Calculated properties

compound	symmetry	case	expt.	method	E_vac − EF [eV]
TaFeSi	Pnma	(013) surface	-	r2SCAN	4.47
(101)-oriented CaLa₄N₄ surface	I4/m	-	-	PBEsol	2.36
MnPt2	I41/amd	(114) surface	-	r2SCAN	4.89
(100)-oriented NiCrTe₄ surface	P2/m	-	-	r2SCAN+rVV10	5.13
(112)-oriented ScSi₂ surface	I4₁/amd	-	-	r2SCAN	4.16
Bi2Se	P-3m1	(10-13) surface	-	r2SCAN+rVV10	4.22
Sr2IrSi	Pnma	(201) surface	-	r2SCAN	2.89
(110)-oriented Y₃GaC surface	Pm3̄m	-	-	r2SCAN	2.30
(101̄4)-oriented anti-CdCl2-type Y₂C surface	-	-	Y2C (R-3m): work function 2.9 eV (polycrystal, photoelectron spectroscopy)	r2SCAN+rVV10	2.83
NdNiGa	Pnma	(211) surface, no spin	-	r2SCAN	3.35
(010)-oriented Fe₇Co₄Ga surface	Cmmm	-	-	r2SCAN	4.76
(001)-oriented SrMg₄Ag surface	Pmma	-	-	r2SCAN	2.73